## CdZnPt₈Co₂ (I4/mmm, tetragonal)
PBEsol+SOC results
total magnetic moment per atom: 0.4 Bohr magnetons per atom

## Y₂O₂Te (yttrium oxytelluride) (P3̄m1, trigonal)
DFT (r2SCAN) results
volume per atom: 19 Å3/atom

## Ti₂Sr₂Ba₂Te₇Se (P1, triclinic), at 4 gigapascals
DFT-PBEsol results
longest Te–neighbour distance in the first coordination sphere: 2.555 Å
dilatation ΔV/V: -11.82 %

## ordered Cd₀.₅Hg₀.₅S (P4̄m2, tetragonal), 2/2 superlattice
DFT (r2SCAN) results
Tr(κ_L)/3 at 300 K: 1.132 W m-1 K-1
lattice thermal conductivity κ_⊥ (normal to c) at 300 K: 1.274 W m-1 K-1
κ_L along the c axis at 300 K: 0.849 W m-1 K-1
isotropic average of the lattice thermal conductivity tensor at 300 K in the absence of isotopic disorder: 1.141 W m-1 K-1

## InAl₃P₂Bi₂ (Cmm2, orthorhombic)
PET-MAD-S 1.6 (machine-learned potential) results
formation energy from the elements: -0.2 eV/atom

## Al₂ZrSr₂BaO₉ (P3̄m1, trigonal)
optB88-vdW results
volume per atom: 13 Å3/atom

## Co₂TiNa₃O₆ (C2/m, monoclinic)
SevenNet-0 (machine-learned potential) results
Debye temperature Θ_D from the average sound velocity: 377.6 K

## GaAl2Ge (R3m)
DFT (r2SCAN) results
unit-cell parameter a: 4.002 Å
cell parameter along the c axis: 16.29 Å
theoretical density: 4.328 g cm⁻³
average distance from each atom to its closest neighbor: 2.647 Å

## AuKTe (P6₃/mmc, hexagonal)
PET-MAD-S 1.6 (machine-learned potential) results
volume per atom: 31 Å3/atom
lab value: volume 30.36 Å³/atom (diffraction)

## PdRb₂ClF₂Br (Amm2, orthorhombic)
DFT-PBEsol results
polycrystalline shear wave velocity: 1.485 km s⁻¹
Debye temperature Θ_D from the average sound velocity: 168.6 K

## NbTiMo2Si4 (Pm)
DFT-PBEsol results
volume per atom: 14 Å3/atom

## YSmO₂Br₂ (Imma, orthorhombic), +0.5% biaxial strain parallel to (001)
HSE06+D3(BJ) results
total magnetic moment per atom: 0.8 Bohr magnetons per atom